Calculated properties

orthorhombic perovskite BTO, Ru_Ti center, 1 in 6
functional: GGA-PBEsol
unit-cell edge length a: 3.965 Å
lattice constant b: 5.616 Å
lattice parameter c: 5.618 Å
mean distance between the dopant and its 6 nearest neighbours: 1.992 Å
ΔV/V (per-atom volumes): -1.409 %

monoclinic PbCdSn2Te4 (space group #10)
functional: r²SCAN
unit-cell edge length a: 7.768 Å
lattice constant b: 4.478 Å
lattice parameter c: 7.800 Å

geikielite (magnesium titanate) (space group #148), As_Ti center, 1 in 8
functional: r²SCAN
unit-cell edge length a: 5.059 Å
lattice parameter c: 13.88 Å
mean distance between the dopant and its 6 nearest neighbours: 2.007 Å
ΔV/V (per-atom volumes): 0.303 %

B2 ScPt (space group #221)
functional: r²SCAN
unit-cell edge length a: 3.286 Å
volumetric mass density: 11.24 g/cm^3
average nearest-neighbor distance: 2.845 Å
shortest interatomic distance: 2.845 Å
expt.: a = 3.27 Å (CsCl type)

D019 WCo3 (space group P63/mmc), Pb substituting for W, 1 in 6
functional: r²SCAN
unit-cell edge length a: 5.100 Å
lattice parameter c: 4.120 Å
mean distance between the dopant and its 12 nearest neighbours: 2.615 Å
ΔV/V (per-atom volumes): 2.086 %

B2 VRu, Cu_V center, 1 in 16
functional: r²SCAN
unit-cell edge length a: 2.983 Å
mean distance between the dopant and its 8 nearest neighbours: 2.627 Å
ΔV/V (per-atom volumes): -0.332 %

tetragonal GdVO4 (gadolinium vanadate) (space group #141), Br_O center, 1 in 24
functional: GGA-PBEsol
unit-cell edge length a: 7.248 Å
lattice parameter c: 6.370 Å
avg. dopant–NN distance: 2.332 Å
ΔV/V (per-atom volumes): 2.939 %

AuAsTe (space group C2/m)
functional: r²SCAN
unit-cell edge length a: 11.79 Å
lattice constant b: 3.861 Å
lattice parameter c: 6.986 Å
volumetric mass density: 8.604 g/cm^3
average nearest-neighbor distance: 2.554 Å
cell angle beta (conventional cell): 104.1 degrees

tetragonal MnRhPt6 (space group #139)
functional: GGA-PBEsol
unit-cell edge length a: 5.486 Å
lattice parameter c: 7.769 Å

tetragonal ZnO (zinc oxide) (space group #108), Mg_Zn center, 1 in 16
functional: r²SCAN
unit-cell edge length a: 6.393 Å
lattice parameter c: 5.181 Å
mean distance between the dopant and its 4 nearest neighbours: 1.968 Å
ΔV/V (per-atom volumes): 0.003 %

tetragonal GdCu2Si2 (space group #139)
functional: GGA-PBEsol
unit-cell edge length a: 3.958 Å
lattice parameter c: 9.866 Å
volumetric mass density: 7.317 g/cm^3
average nearest-neighbor distance: 2.492 Å
shortest interatomic distance: 2.349 Å
expt.: a = 3.999, c = 9.954 Å (ThCr2Si2 type, powder, 300 K, X-ray diffraction)

Sc3CoGa3Ge2 (space group P31m), Al substituting for Ge, 1 in 6
functional: r²SCAN
unit-cell edge length a: 6.637 Å
lattice parameter c: 3.957 Å
mean distance between the dopant and its 9 nearest neighbours: 2.754 Å
ΔV/V (per-atom volumes): 0.561 %

SnGe9Si2 (space group Cm)
functional: r²SCAN
unit-cell edge length a: 13.37 Å
lattice constant b: 4.031 Å
lattice parameter c: 11.43 Å

Y8CuTe4Se3 (space group R-3m)
functional: r²SCAN
unit-cell edge length a: 8.392 Å
lattice parameter c: 21.07 Å

tetragonal RuRhNiAl3 (space group #99), Cd_Al center (next to 6 Al, 4 Ni and 4 Ru), 1 in 12
functional: r²SCAN
unit-cell edge length a: 2.994 Å
lattice parameter c: 8.715 Å
mean distance between the dopant and its 14 nearest neighbours: 2.771 Å
ΔV/V (per-atom volumes): 1.902 %

rhombohedral MgCN2 (magnesium cyanamide) (space group #166), Ca_Mg center, 1 in 16
functional: r²SCAN
unit-cell edge length a: 3.290 Å
lattice parameter c: 14.16 Å
mean distance between the dopant and its 6 nearest neighbours: 2.382 Å
ΔV/V (per-atom volumes): 1.873 %

Ir3S8 (space group R-3), Cl substituting for S (4-fold site), 1 in 24
functional: r²SCAN
unit-cell edge length a: 8.025 Å
lattice parameter c: 9.965 Å
mean distance between the dopant and its 4 nearest neighbours: 2.505 Å
ΔV/V (per-atom volumes): 0.917 %

tetragonal MgPd4In3 (space group #139), Zn_Mg center, 1 in 4
functional: r²SCAN
unit-cell edge length a: 4.595 Å
lattice parameter c: 12.82 Å
mean distance between the dopant and its 8 nearest neighbours: 2.732 Å
ΔV/V (per-atom volumes): -0.617 %

tetragonal Mg4Au3Ga (space group #123)
functional: r²SCAN
unit-cell edge length a: 3.304 Å
lattice parameter c: 13.00 Å

tetragonal Zn2Cd2SSeTe2 (space group #81)
functional: HSE06
unit-cell edge length a: 6.045 Å
lattice parameter c: 12.20 Å
volumetric mass density: 5.378 g/cm^3
average nearest-neighbor distance: 2.535 Å
avg. distance from Cd to its 4 NNs: 2.706 Å

chalcopyrite silver aluminium selenide (space group #122), Zr_Ag center, 1 in 10
functional: r²SCAN
unit-cell edge length a: 6.028 Å
lattice parameter c: 10.99 Å
mean distance between the dopant and its 4 nearest neighbours: 2.706 Å
ΔV/V (per-atom volumes): 1.444 %

rock-salt ScSe (space group Fm-3m)
functional: r²SCAN
unit-cell edge length a: 5.468 Å
volumetric mass density: 5.034 g/cm^3
average nearest-neighbor distance: 2.734 Å
avg. distance from Se to its 6 NNs: 2.734 Å
expt.: a = 5.437 Å (diffraction)

tetragonal Pt2AgGa2 (space group #127)
functional: r²SCAN
unit-cell edge length a: 7.475 Å
lattice parameter c: 2.819 Å

Sc2FeSi2 (space group C2/m)
functional: r²SCAN
unit-cell edge length a: 9.840 Å
lattice constant b: 3.973 Å
lattice parameter c: 9.389 Å
volumetric mass density: 4.165 g/cm^3
average nearest-neighbor distance: 2.460 Å
cell angle beta (conventional cell): 118.7 degrees